Simulation summary

Q: What does DFT (r2SCAN) give for Cu2GaAlSe4 in I-4 (remark: doubtful: it includes the strain energy of another functional's geometry)?
A: The formation enthalpy is -0.66 eV atom⁻¹.

Q: What does DFT (PBE) give for Fe2TlP in Pnma?
A: The formation enthalpy is 0.10 eV atom⁻¹.

Task: estimate the DFT (r2SCAN) result for HgZn5S4Se2 in Cm.
Answer: formation enthalpy -0.81 eV atom⁻¹

Task: estimate the DFT (PBE) result for In2Ca2AsSb in P4mm.
Answer: formation enthalpy -0.53 eV atom⁻¹

As measured, GeTe (R3m) has a formation enthalpy of -49.5 kJ/mol (powder, 298 K).
Task: estimate the DFT-LDA result for GeTe in F-43m.
Answer: formation enthalpy 0.30 eV atom⁻¹

Task: estimate the DFT (PBEsol) result for NbTi3O8 in P63mc.
Answer: formation enthalpy -2.95 eV atom⁻¹

Q: What does DFT (r2SCAN) give for GaAlAs2 in P3m1 (remark: doubtful: it includes the strain energy of another functional's geometry)?
A: The formation enthalpy is -0.53 eV atom⁻¹.

Q: What does DFT (r2SCAN) give for Ti2CrN3 in C2/c (remark: doubtful: it includes the strain energy of another functional's geometry)?
A: The formation enthalpy is -1.54 eV atom⁻¹.

Q: What does DFT (PBEsol) give for ScBiO3 in R32?
A: The formation enthalpy is -2.34 eV atom⁻¹.

Experimentally, CdCl2 (C19, R-3m) has a formation enthalpy of -391.5 kJ/mol (298.15 K).
Task: estimate the rev-vdW-DF2 result for CdCl2 in P-3m1.
Answer: formation enthalpy -1.23 eV atom⁻¹

Task: estimate the DFT (PBE) result for ordered Ge0.5Si0.5O2 in P6_3.
Answer: formation enthalpy -2.18 eV atom⁻¹

Q: What does MACE-MPA-0 (machine-learned potential) give for Zr2GeSiO8 in Cmmm?
A: The formation enthalpy is -2.76 eV atom⁻¹.

Task: estimate the DFT (PBEsol) result for TiZr2TaSi4 in Pmm2.
Answer: formation enthalpy -0.56 eV atom⁻¹

Q: What does PW91 give for TiWCN in R3m (remark: doubtful: it includes the strain energy of another functional's geometry)?
A: The formation enthalpy is -0.71 eV atom⁻¹.

Task: estimate the DFT (PBE) result for ScNi2Al10 in Cmcm.
Answer: formation enthalpy -0.29 eV atom⁻¹

Task: estimate the r2SCAN+D3(BJ) result for BaIn2Al2 in Imm2 (remark: doubtful: it includes the strain energy of another functional's geometry).
Answer: formation enthalpy -0.36 eV atom⁻¹

Q: What does DFT (PBE) give for LuPdGa2 in Cmmm?
A: The formation enthalpy is -0.67 eV atom⁻¹.

Q: What does DFT (PBE) give for InB2N2P in P3m1 (remark: doubtful: it includes the strain energy of another functional's geometry)?
A: The formation enthalpy is 0.09 eV atom⁻¹.

Q: What does PET-OMat-S (machine-learned potential) give for IrCo2NiSi8 in R3m?
A: The formation enthalpy is -0.43 eV atom⁻¹.

Task: estimate the DFT (PBEsol) result for TaNb2P3 in P-3m1.
Answer: formation enthalpy -0.62 eV atom⁻¹

Task: estimate the DFT (PBE) result for Mn2FePt in P4/mmm.
Answer: formation enthalpy -0.06 eV atom⁻¹

Task: estimate the DFT (PBEsol) result for CuSbTe2 in R3m.
Answer: formation enthalpy 0.13 eV atom⁻¹

Q: What does DFT (r2SCAN) give for SrCaAsI in Pmm2?
A: The formation enthalpy is -1.38 eV atom⁻¹.

Task: estimate the DFT (PBE) result for ZrOHCl in Pmm2.
Answer: formation enthalpy -1.28 eV atom⁻¹